FePt in Fddd
functional: r2SCAN
mean atomic volume: 14.0 A^3/atom
measured: FePt (P4/mmm): volume = 13.70 Å³/atom (diffraction)

Co2PdSn4 in R-3m, +2.25% biaxial strain in the (0001) plane, other dimensions held
functional: PBEsol
lowest q = 0 optical phonon frequency ν_opt (minus sign if imaginary): 85.08 1/cm

cubic AlCuIrPd in F-43m, uniaxial strain ε = -0.5% along [110]
functional: WC
density of electronic states g(E) within roughly 0.2 eV on either side of the Fermi level: 0.377 states/eV per atom
average vF: 5.384 10⁵ m/s

hexagonal ScSe2Tl in P63/mmc
functional: PBEsol
directionally averaged hole effective mass (harmonic mean): 0.223 m_0
G_VRH: 27.75 GPa
Young's modulus (Voigt–Reuss–Hill average): 70.12 GPa
C11: 80.93 GPa
C12: 28.98 GPa

rhombohedral CLaSSc in R3m
functional: HSE12s
me*: 0.42 m_0

TiPtAu2 in Cmcm
functional: AM05
remark: doubtful: it includes the strain energy of another functional's geometry
formation energy per atom: -0.45 eV/atom

Ti2PtPd in P4/mmm
functional: EAM (force field)
K0: 146 GPa

tetragonal Cl2Rb in I4/mmm
functional: RS-DDH+SOC
calculated min. direct gap: 4.776 eV

rhombohedral Mo2O6TiV in R3
functional: r2SCAN
remark: doubtful
net magnetization: 0.10 μB/atom

cubic GaLi3 in Fm-3m, -2.4% isotropic strain within the (110) plane
functional: PET-OMat-S (machine-learned potential)
mean atomic volume: 15.4 A^3/atom

Hg2Zn3SSe4 in R3m
functional: PET-OMat-S (machine-learned potential)
C44: 19.12 GPa
Poisson's ratio νH in the Hill approximation: 0.316
polycrystalline longitudinal sound velocity: 3.581 km/s
transverse elastic wave velocity in the polycrystal: 1.857 km/s
θD^el: 209.9 K

BaRh2Ge2 in I4/mmm
functional: WC
density of electronic states g(E) within roughly 0.2 eV on either side of the Fermi level: 0.289 states/eV per atom

orthorhombic InPt2Sc in Cmcm
functional: PBEsol
remark: without LO-TO splitting
maximum zone-center phonon frequency (no LO-TO splitting): 276 1/cm

La6As2SbBi2P in C2/m
functional: PBEsol
polycrystalline longitudinal sound velocity: 3.952 km/s
transverse elastic wave velocity in the polycrystal: 2.225 km/s
θD^el: 234.3 K

Ge3C in P3m1
functional: r2SCAN
formation energy per atom: 0.57 eV/atom

tetragonal Br4H2KTl in I422
functional: PET-MAD-S 1.6 (machine-learned potential)
C44: 5.92 GPa
Poisson's ratio νH in the Hill approximation: 0.289
polycrystalline longitudinal sound velocity: 2.439 km/s
transverse elastic wave velocity in the polycrystal: 1.329 km/s
θD^el: 145.3 K

orthorhombic N2VZr in Pmma
functional: WC
density of electronic states g(E) within roughly 0.2 eV on either side of the Fermi level: 0.589 states/eV per atom
spin polarization P close to the Fermi level: 1.02 %
maximum local spin moment: 0.468 Bohr magnetons

orthorhombic CdCu2S2Se2Sn in Fmm2
functional: HSE06
calculated band gap: 0.88 eV

cubic Rh3Sb in Pm-3m
functional: PET-OMat-S (machine-learned potential)
remark: without LO-TO splitting
maximum zone-center phonon frequency (no LO-TO splitting): 216 1/cm

Sr2Cd3O5 in Immm
functional: PBEsol
remark: without LO-TO splitting
maximum zone-center phonon frequency (no LO-TO splitting): 577 1/cm

Hf2ZrGa3Al6 in Fmmm, at 2 GPa
functional: r2SCAN
mean atomic volume: 16.9 A^3/atom

Pb2SnSTe2 in P3m1
functional: PBEsol
G_VRH: 27.96 GPa
Young's modulus (Voigt–Reuss–Hill average): 70.51 GPa
C11: 83.81 GPa
C12: 26.96 GPa
C13: 37.89 GPa

monoclinic Ga5InSSe5 in Cm
functional: rVV10
calculated band gap: 0.30 eV

cubic GeMg2O4 in Fd-3m, uniaxial [001] strain of +3%, laterally clamped
functional: PBEsol
calculated min. direct gap: 3.007 eV
measured: GeMg2O4 (spinel, Fd-3m): optical gap = 5.1 eV (film, spectroscopic ellipsometry)